Calculated properties

## Hf2Ir [I4/mcm]
GAM results
remark: without LO-TO splitting
highest zone-center phonon frequency: 189 cm-1

## Cu1 La2 Ni2 [Immm, orthorhombic]
DFT-PBEsol results
remark: without LO-TO splitting
highest zone-center phonon frequency: 205 cm-1

## Al2 Si1 Te1 [I-42d, tetragonal], +1.5% shear strain between [001] and [100]
DFT-HSE06 results
remark: without LO-TO splitting
highest zone-center phonon frequency: 475 cm-1

## Cd1 Na2 P2 Zn1 [P-6m2, hexagonal]
DFT-PBEsol results
remark: without LO-TO splitting
highest zone-center phonon frequency: 345 cm-1

## Ba1 Ca1 Ge6 Ir2 [Amm2, orthorhombic], at 6 GPa
MACE-MPA-0 (machine-learned potential) results
remark: without LO-TO splitting
highest zone-center phonon frequency: 259 cm-1

## ScV2Al4 [I4/mmm]
SevenNet-0 (machine-learned potential) results
remark: without LO-TO splitting
highest zone-center phonon frequency: 330 cm-1

## antifluorite magnesium germanide
PET-MAD-S 1.6 (machine-learned potential) results
remark: without LO-TO splitting
highest zone-center phonon frequency: 266 cm-1

## Cu1 Sb1 Sn1 [P3m1, trigonal]
DFT-PBEsol results
remark: without LO-TO splitting
highest zone-center phonon frequency: 192 cm-1

## Ag1 As1 O4 Zn1 [I-4, tetragonal]
DFT-r2SCAN results
remark: without LO-TO splitting
highest zone-center phonon frequency: 831 cm-1

## rock-salt InSe [Fm-3m], +2% uniaxial strain along [001]
DFT-HSE06 results
remark: without LO-TO splitting
highest zone-center phonon frequency: 99 cm-1
lab value: unstrained InSe (γ (3R), R3m): highest zone-centre phonon = 225 cm⁻¹ (single crystal, A1 nonpolar mode, Raman scattering)

## Ni3 Pt1 [R-3m, rhombohedral], +4.5% shear strain between [1-100] and [0001]
DFT-r2SCAN results
remark: without LO-TO splitting
highest zone-center phonon frequency: 271 cm-1

## WPt3 [I4/mmm], at 5 GPa
SG4 results
remark: without LO-TO splitting
highest zone-center phonon frequency: 191 cm-1

## Be2 Ge1 P4 Sn1 [I-4, tetragonal]
PET-OMAD-S (machine-learned potential) results
remark: without LO-TO splitting
highest zone-center phonon frequency: 608 cm-1

## Al4 Ge3 In1 La2 [Amm2, orthorhombic]
DFT-PBEsol results
remark: without LO-TO splitting
highest zone-center phonon frequency: 304 cm-1

## Cd2 Cu1 In1 S4 [I-42m, tetragonal]
DFT-r2SCAN results
remark: without LO-TO splitting
highest zone-center phonon frequency: 306 cm-1

## Al1 La1 O8 Ta2 [Imm2, orthorhombic]
DFT-PBEsol results
remark: without LO-TO splitting
highest zone-center phonon frequency: 851 cm-1

## C1 Hf4 N1 Si2 [P-3m1, trigonal]
DFT-PBEsol results
remark: without LO-TO splitting
highest zone-center phonon frequency: 605 cm-1

## Ge1 Mn1 Rh1 Ti1 [F-43m, cubic], +1.6% biaxial strain in the (001) plane
DFT-PBEsol results
remark: without LO-TO splitting
highest zone-center phonon frequency: 266 cm-1

## Al1 As1 In1 P1 [P2221, orthorhombic]
PET-OMAD-S (machine-learned potential) results
remark: without LO-TO splitting
highest zone-center phonon frequency: 389 cm-1

## Al3 As2 In1 P1 Sb1 [Pm, monoclinic]
DFT-PBEsol results
remark: without LO-TO splitting
highest zone-center phonon frequency: 378 cm-1

## B2 Lu1 O6 Sc1 [R-3, rhombohedral], +1% uniaxial strain along [0001], other dimensions held
CAM-B3LYP results
remark: without LO-TO splitting
highest zone-center phonon frequency: 1262 cm-1

## TiTe3 [P21/m], at 8 GPa
DFT (LDA) results
remark: without LO-TO splitting
highest zone-center phonon frequency: 286 cm-1

## Pd1 Pt3 [I4/mmm, tetragonal]
EAM (force field) results
remark: without LO-TO splitting
highest zone-center phonon frequency: 184 cm-1

## Ag1 Ni2 Zn1 [Fm-3m, cubic], at 16 GPa
CHGNet 0.3.0 (machine-learned potential) results
remark: without LO-TO splitting
highest zone-center phonon frequency: 221 cm-1

## Sr2CdSb2 [Cmc21]
DFT-PBEsol results
remark: without LO-TO splitting
highest zone-center phonon frequency: 154 cm-1

## 1T-tin diselenide, +1.5% biaxial strain in the (0001) plane
rev-vdW-DF2 results
remark: without LO-TO splitting
highest zone-center phonon frequency: 227 cm-1

## stannite-type Cu2HgGeS4
DFT-r2SCAN results
remark: without LO-TO splitting
highest zone-center phonon frequency: 373 cm-1

## Ba4SiGeS4Se4 [Pm]
DFT-r2SCAN results
remark: without LO-TO splitting
highest zone-center phonon frequency: 519 cm-1

## Cu2SnS3 [Cc]
N12 results
remark: without LO-TO splitting
highest zone-center phonon frequency: 359 cm-1

## Hf1 Ru6 Ta1 [P4/mmm, tetragonal]
PET-OMAD-S (machine-learned potential) results
remark: without LO-TO splitting
highest zone-center phonon frequency: 217 cm-1

## 2H-cuprous aluminate, -2% biaxial strain in the (11-20) plane
DFT-PBEsol results
remark: without LO-TO splitting
highest zone-center phonon frequency: 867 cm-1
lab value: unstrained CuAlO2 (rhombohedral delafossite, R-3m): highest zone-centre phonon = 767.2 cm⁻¹ (Raman spectroscopy)

## Br2 Pb2 Te1 [R-3m, rhombohedral]
rVV10 results
remark: without LO-TO splitting
highest zone-center phonon frequency: 128 cm-1